formula & symmetry & observed & functional & remark & calculated band gap [eV] \\
\hline
Cu3SbSe3 & Pnma & optical gap 0.95 eV (roughly, from a Tauc plot for an indirect gap, at room temperature, by optical absorption, on a powder) & B3LYP & - & 2.04 \\
Rb4Ge(P2Se6)2 & Pca21 & Rb4Ge(P2Se6)2 (orthorhombic): band gap 2.0 eV & RPBE & it relaxed far from the starting structure & 1.59 \\